compound & symmetry & system & functional & remark & result & experimental value \\
\hline
orthorhombic GeS & Pnma & - & MACE-MPA-0 (machine-learned potential) & doubtful: it includes the strain energy of another functional's geometry & formation energy -0.26 eV per atom & formation enthalpy -69 kJ/mol (orthorhombic) \\
ZnTe & F-43m & - & HSE06@PBE & - & calculated smallest direct gap 1.898 eV & band gap 2.26 eV (cubic, 300 K) \\
orthorhombic MnFeCoPd & Amm2 & - & DFT-PBE & - & lattice constant a 4.180 Å; lattice constant b 5.991 Å; lattice constant c 8.475 Å; density 8.643 g/cm³; mean distance to the nearest neighbour 2.519 Å; shortest distance from Mn to its first shell of neighbours 2.529 Å & - \\
RbMnTe2 & I-4m2 & +3% biaxial strain in the (001) plane, other dimensions held & DFT-PBE & - & net magnetic moment 1.00 μB per atom & - \\
InVO4-V & - & - & PBE0 & - & calculated band gap 3.70 eV & - \\
tetragonal CuO & P42/mmc & at 8 GPa & DFT-PBE & - & density of states within about 0.2 eV of the Fermi level 0.569 states/eV per atom; mean Fermi velocity 2.902 10⁵ m/s & - \\
monoclinic ordered In0.5Ga0.5N & Cm & +3% uniaxial strain along [100], other dimensions held & DFT-PBE & - & energy relative to the unstrained cell 8.820 meV/atom; uniaxial stress, positive in tension 6.847 GPa & - \\
monoclinic TiPtS4 & P2/m & at 3 GPa & PBE+D3(BJ) & - & calculated band gap 0.00 eV & - \\
tetragonal MgSnGe2O4 & I4mm & - & DFT-r2SCAN & doubtful: it includes the strain energy of another functional's geometry & formation energy -1.56 eV per atom & - \\
rhombohedral ScSb2FeO6 & R3m & - & WC & - & net magnetic moment 0.50 μB per atom & - \\
BiInSeTe2 & - & atomically thin sheet & DFT-PBE & - & calculated smallest direct gap 0.865 eV & - \\
tetragonal KLaZr2Se6 & P4/mmm & - & DFT-PBEsol & - & lattice constant a 5.169 Å; lattice constant c 10.31 Å; density 5.028 g/cm³; mean distance to the nearest neighbour 2.780 Å; shortest distance from K to its first shell of neighbours 3.655 Å; longest distance from K to its first shell of neighbours 3.939 Å & - \\
HfZr3O8 & P-4m2 & -1.5% biaxial strain in the (001) plane & DFT-PBEsol & - & energy relative to the unstrained cell 9.470 meV/atom; mean in-plane stress, positive in tension -9.096 GPa & - \\
Ge3Si3N8 & C2 & +1.2% biaxial strain in the (010) plane & DFT-PBE & - & volume 10.8 Å³ per atom & - \\
HgZnS2 & P3m1 & -2.4% biaxial strain in the (0001) plane & HSE06@PBE & - & calculated smallest direct gap 1.388 eV & - \\
orthorhombic BaTiO3 & Amm2 & - & r²SCANh & - & calculated band gap 3.37 eV & BaTiO3 (P4mm): band gap 3.3 eV \\
MgZn5O6 & P3m1 & -1% biaxial strain in the (0001) plane & DFT-PBE & - & volume 12.2 Å³ per atom & - \\
WMo3S4Se4 & P3m1 & - & PBE0@PBE & - & calculated band gap 1.69 eV & - \\
rhombohedral Al4Ta3C6 & R-3m & - & TPSS & - & calculated band gap 0.00 eV & - \\
cubic LiCl & Fm-3m & on the lattice of LiBr & DFT-PBEsol & without LO-TO splitting & highest zone-center phonon frequency 33 cm⁻¹ & LiCl (Fm-3m): highest zone-centre phonon 201 cm⁻¹ (film, far-infrared transmission) \\
Ag & R-3m & at 8 GPa & optB88-vdW & - & volume 16.8 Å³ per atom & Ag (Fm-3m) at ambient pressure: volume 16.87 Å³/atom (diffraction) \\
cubic AgCl & F-43m & - & DFT-PBEsol & doubtful & static dielectric constant 6.9 & AgCl (rock salt (B1), Fm-3m): static permittivity 12.3 (at 1 MHz) \\
B2 PdMg & - & - & DFT-r2SCAN & - & density of states within about 0.2 eV of the Fermi level 0.430 states/eV per atom; mean Fermi velocity 8.255 10⁵ m/s; melting point 1633 K & - \\
In & I4/mmm & - & MACE-MPA-0 (machine-learned potential) & - & highest zone-centre vibration of the computed cell 88.50 cm⁻¹ & - \\